DFT results

* CdS (P3m1, trigonal), +3% isotropic strain within the (0001) plane: LDA me* 0.08 m_e; vs measured: unstrained CdS (P63mc): electron mass 0.2 m_e (0 K)
* PdCuNiSn (F-43m, cubic): LDA electronic density of states near the Fermi level (within about 0.2 eV) 0.490 states/eV per atom, average vF 7.153 10⁵ m/s
* AgCuIn2Se2S2 (P-4, tetragonal), +0.8% isotropic strain within the (100) plane: PBEsol0 calculated Eg 1.57 eV
* NaZnHBr2 (Pmmm, orthorhombic): PBEsol average volume per atom 19.4 A^3/atom
* elpasolite Cs2NaInCl6, +0.8% isotropic strain within the (001) plane: PET-OMAD-S+D3(BJ) (machine-learned potential) E_strain 0.622 meV/atom, average of the two in-plane principal stresses (tension taken as positive) 0.439 GPa
* NaInS2 (R-3m), -1.2% biaxial strain in the (0001) plane: PBE unit-cell edge length a 3.804 Å, cell parameter along the c axis 20.26 Å, density 3.962 g cm⁻³, average nearest-neighbor distance 2.713 Å, shortest center-to-vertex distance in the In coordination polyhedron 2.651 Å, first-shell In bond distance (max.) 2.651 Å; vs measured: unstrained NaInS2 (α-NaFeO2 type, R-3m): a = 3.803, c = 19.89 Å (X-ray diffraction)
* LuScSi2O7 (C2, monoclinic), +1.6% isotropic strain within the (010) plane: PBEsol (remark: doubtful) mh* (harmonic average over directions) 2.117 m_e
* CsCl-type CoSi, ε_biax = +3.6% in the (111) plane, all other strains zero: PBE average nearest-neighbor distance 2.411 Å, shortest center-to-vertex distance in the Si coordination polyhedron 2.411 Å, first-shell Si bond distance (max.) 2.489 Å
* ScAg (Pm-3m, cubic), at the lattice parameters of LaAg: PBEsol+U (remark: without LO-TO splitting) highest Γ-point phonon frequency 60 cm⁻¹
* Bi-I: PBEsol average volume per atom 34.4 A^3/atom; vs measured: volume 35.38 Å³/atom (diffraction)
* AgCuMnO3 (Pnna, orthorhombic): PBE+U formation energy from the elements -1.07 eV per atom
* La4MgOS6 (P63mc, hexagonal): HSEsol calculated Eg 3.77 eV
* Co2NiAs2O8 (P21/c, monoclinic): PBE+U total magnetic moment per atom 0.00 Bohr magnetons per atom
* AuScPb2 (Fm-3m): PBE electronic density of states near the Fermi level (within about 0.2 eV) 0.893 states/eV per atom, average vF 4.603 10⁵ m/s, C11 55.31 GPa, C12 61.31 GPa, C44 -6.60 GPa
* Ta4GeC3 (P-43m, cubic): PBE electronic density of states near the Fermi level (within about 0.2 eV) 0.364 states/eV per atom
* In3AsSb2 (I-4m2, tetragonal), +0.75% isotropic strain within the (001) plane: PBEsol unit-cell edge length a 4.553 Å, cell parameter along the c axis 18.90 Å, density 5.618 g cm⁻³, average nearest-neighbor distance 2.750 Å, shortest center-to-vertex distance in the As coordination polyhedron 2.690 Å, first-shell As bond distance (max.) 2.690 Å
* InGaAl2O6 (R3, rhombohedral), +1.6% isotropic strain within the (0001) plane: LDA (remark: doubtful) mh* (harmonic average over directions) 2.896 m_e
* β-GaSe (P63/mmc, hexagonal): PBE+D3(BJ) average volume per atom 24.7 A^3/atom; vs measured: volume 24.13 Å³/atom (diffraction)
* TiWO5 (Amm2, orthorhombic): PBEsol first-shell O bond distance (max.) 2.003 Å
* CaCu5-type YCo5, -2.25% strain along [0001], no Poisson relaxation: PBEsol (remark: doubtful) E_strain 7.090 meV/atom
* AgMnAsS3 (Cc, monoclinic), at the lattice parameters of AgHgAsS3: PBE total magnetic moment per atom 0.83 Bohr magnetons per atom
* Mn3Sn (P63/mmc), no spin: r2SCAN (remark: doubtful: it includes the strain energy of another functional's geometry) energy relative to the FM-initialized state 687.4 meV per Mn atom
* chalcopyrite ZnGeP2 (I-42d, tetragonal), -2% isotropic strain within the (001) plane: r2SCAN mh* (harmonic average over directions) 0.215 m_e, E_strain 7.838 meV/atom, average of the two in-plane principal stresses (tension taken as positive) -3.122 GPa; vs measured: unstrained ZnGeP2 (chalcopyrite, I-42d): hole mass 0.5 m_e
* antiperovskite Sc3AlC (Pm-3m, cubic): MACE-MPA-0 (machine-learned potential) average volume per atom 18.2 A^3/atom